At the DFT-PBEsol level, ThTiB4 (space group Cmmm) shows a calculated E_gap of 0.0 eV.
At the DFT (LDA) level, Ba2TiSnO6 (space group P4mm) (on the lattice of Pb2TiSnO6) shows a calculated E_gap of 2.9 eV.
At the hybrid DFT (HSE06) level, SnSiO4 (space group Cmmm) (ε_biax = +1.5% in the (001) plane) shows a calculated E_gap of 3.4 eV.
At the DFT-PBEsol level, SnSi2O6 (space group C2) (at 1.5 GPa) shows a calculated E_gap of 3.4 eV.
In the lab, Al3GaN4 (alloy, P63mc) shows a band gap of 5.2 eV (film, doped, 295 K, photoluminescence). According to revPBE, Al3GaN4 (aluminum gallium nitride) (space group Pm-3m) (under 16 GPa) has a calculated E_gap of 2.1 eV.
At the DFT-PBE level, GaB3P4 (space group Amm2) (Imm2 ordered phase) shows a calculated E_gap of 0.2 eV.
In the lab, WSe2 (P63/mmc) shows a band gap of 1.3 eV (2H, time-resolved ARPES). At the optB88-vdW level, 2H-WSe2 (space group P6_3/mmc) shows a calculated E_gap of 1.0 eV.
In experiments on unstrained SnS1.25Se0.75 (alloy, P-3m1), the optical gap is 1.71 eV (300 K, piezoreflectance). At the HSE06@PBE level, Sn4S5Se3 (space group R3m) (ε_biax = -1.6% in the (0001) plane) shows a calculated E_gap of 1.0 eV.